Q: What does PBEsol give for LaGaTe2 in P21/m (temperature: 300)?
A: The largest principal value of the PBEsol BTE lattice thermal conductivity tensor at room temperature is 1.63 W/m-K, the PBEsol-BTE mean phonon thermal conductivity at room temperature neglecting phonon-isotope scattering is 1.55 W/m-K, the four-phonon scattering fraction for heat-carrying phonons at room temperature (BTE, PBEsol) is 15.3 %, the mean free path at which the normalised cumulative κph reaches 0.5 at room temperature in PBEsol BTE calculations is 39.7 nm, the phonon thermal conductivity in the a direction at room temperature from the BTE with PBEsol force constants is 1.63 W/m-K and the BTE-calculated LTC parallel to the b axis at room temperature using the PBEsol functional is 1.47 W/m-K.

Q: What does r2SCAN give for WAl₄ in Cm, No. 8?
A: The average volume per atom is 15.8 Å3/atom.

Q: What does r2SCAN give for Ba₃Nb₄O₁₂ in Im3̄m, No. 229?
A: The formation energy from the elements is -3.11 eV per atom.

Q: What does r2SCAN+rVV10 give for CdInSbTe in R3m?
A: The average volume per atom is 34.7 Å3/atom.

Q: What does r2SCAN+rVV10 give for a (0001)-oriented surface of LiTa₂Se₄ in P3̄m1, No. 164?
A: The γ_surf is 0.20 J m⁻².

Q: What does r2SCAN give for AgGa₅S₈ in P4̄2m, No. 111?
A: The clamped-ion permittivity ε∞ computed with the r2SCAN functional is 5.62.

Task: estimate the r2SCAN+rVV10 result for Cu₂In₂Se₃S in C2, No. 5.
Answer: largest principal value of the r2SCAN BTE lattice thermal conductivity tensor at room temperature 7.35 W/m-K

Task: estimate the HSE06 result for SrI₄ in C2/m, No. 12.
Answer: calculated E_gap 2.52 eV

When TlInSe2 (I4/mcm) is measured, the volume is 27.77 Å³/atom (diffraction).
Task: estimate the r2SCAN+rVV10 result for tetragonal thallium indium diselenide in I4/mcm, No. 140.
Answer: average volume per atom 27.9 Å3/atom

Q: What does r2SCAN+U give for ZrWO₄ in P2/c, No. 13 (temperature: 300) (remark: without scattering by spins)?
A: The phonon thermal conductivity κph in the direction where it is highest, from the Boltzmann equation with r2SCAN+U at room temperature is 16.38 W/m-K, the average κL at room temperature without isotope scattering (r2SCAN+U, phonon BTE) is 12.84 W/m-K, the r2SCAN+U phonon thermal conductivity in the a direction at room temperature from Boltzmann transport theory is 12.07 W/m-K, the b-axis lattice thermal conductivity κl at room temperature from Boltzmann transport theory at the r²SCAN+U level is 9.83 W/m-K and the c-axis lattice thermal conductivity at room temperature from the Boltzmann transport equation with r2SCAN+U is 16.35 W/m-K.

Task: estimate the r2SCAN result for La₂RhAu in P2₁/m, No. 11.
Answer: theoretical density 9.20 g cm⁻³, formation energy ΔEcp relative to the most competing phases 3 meV per atom, cohesive energy (E_coh) 5.02 eV per atom and total DOS at the Fermi energy 0.67 per eV per atom

Q: What does r2SCAN+rVV10 give for Gd₃InO₆ in Ia3̄, No. 206?
A: The magnetization M is 0.00 μB per atom.

Task: estimate the a photodiode's simulation (drift-diffusion, with HSE06's gap and AMSET on r2SCAN's bands) result for Rb₂HfS₄ in Pbca, No. 61.
Answer: photodiode 3 dB bandwidth 0.99 GHz, bandwidth-efficiency product 0.99 GHz, saturation current density J_sat 83.2 A/cm² and QE (λ = 266 nm) 100 %

Q: What does r2SCAN+rVV10 give for parkerite-type Rh₃Bi₂S₂?
A: The theoretical density is 9.53 g cm⁻³, the formation energy ΔEcp relative to the most competing phases is 21 meV per atom, the cohesive energy (E_coh) is 4.50 eV per atom and the total DOS at the Fermi energy is 0.30 per eV per atom.

Task: estimate the r2SCAN+rVV10 result for a (102)-oriented surface of Ag₂ZnSiTe₄ in I4̄, No. 82.
Answer: γ_surf 0.46 J m⁻²

Task: estimate the vdW-DF-cx result for Li₄Pd₃ in R3̄m, No. 166.
Answer: formation energy from the elements -0.32 eV per atom